Simulation summary

BeCd2SSe2 in Imm2
functional: DFT-PBE
lattice parameter a: 3.966 Å
unit-cell parameter b: 12.25 Å
lattice parameter c: 5.835 Å
ρ_calc: 4.965 g cm⁻³
mean NN distance: 2.349 Å
separation of the closest pair of atoms: 2.240 Å

CdMgTe2 in R3m, (11-20) face, 11.4 Å film
functional: HSE06@PBE
calculated direct band gap: 2.470 eV

CHf4N3 in C2/m
functional: DFT-PBEsol
mean density of states in a window of roughly ±0.4 eV centred on EF: 0.253 states/eV per atom

Al2AsSb in C222, neutral Al vacancy (site 1 of 2), 24-atom cell
functional: DFT-PBE
calculated largest gap near EF: 0.828 eV
calculated HOMO-LUMO gap: 0.000 eV

MgSe2Zn in P3m1
functional: PBE+D4
remark: doubtful: it includes the strain energy of another functional's geometry
formation energy from the elements: -0.92 eV/atom

CoN (cobalt mononitride) in F-43m, (110) face, 4.5 Å film
functional: PW91
remark: doubtful: it includes the strain energy of another functional's geometry
E_surf: 1.19 J/m^2

MoO6W in Pm
functional: HSE06@PBE
calculated band gap Eg: 2.96 eV

NbSe2 in P63/mmc, sheet, 4 layers
functional: DFT (LDA)
vacuum work function: 5.84 eV
experiment: NbSe2 (P63/mmc): work function = 5.9 eV

ClILi2 in R-3m, (11-20) face, 6.0 Å film
functional: DFT-HSE06
calculated band gap Eg: 4.46 eV

marcasite FeTe2 in Pnnm, (010) surface, 12.3 Å film
functional: PW91
remark: doubtful
calculated band gap Eg: 0.00 eV
experiment: bulk FeTe2 (marcasite, Pnnm): band gap = 0.92 eV (polycrystal, thermal gap, from data above 600 K)

Mg3O4Zn in Pmmm
functional: DFT-PBEsol
lattice parameter a: 2.993 Å
unit-cell parameter b: 4.225 Å
lattice parameter c: 5.974 Å
ρ_calc: 4.446 g cm⁻³
mean NN distance: 2.105 Å
mean bond length at the Mg site for 6-fold coordination: 2.109 Å

MgO2Zn in R3m, (11-20) face, 9.8 Å film
functional: WC
electron affinity (EA): 3.83 eV

AgAsBiCl in R3m
functional: PET-MAD-S 1.6+D3(BJ) (machine-learned potential)
average volume per atom: 24.6 Å³ per atom

N2NbZr in P-6m2, neutral zirconium-on-niobium antisite defect (Zr(Nb)), 36-atom cell
functional: DFT-r2SCAN
mean density of states in a window of roughly ±0.4 eV centred on EF: 0.368 states/eV per atom

TaN (tantalum mononitride), (11-20) thin film, about 10 Å thick, with V for the outermost Ta
functional: DFT-HSE06
maximum site-projected spin moment: 1.458 Bohr magnetons

N4Ti3Zr in Pm-3m, neutral titanium-on-zirconium antisite defect (Ti(Zr)), 32-atom cell
functional: DFT (LDA)
mean density of states in a window of roughly ±0.4 eV centred on EF: 0.427 states/eV per atom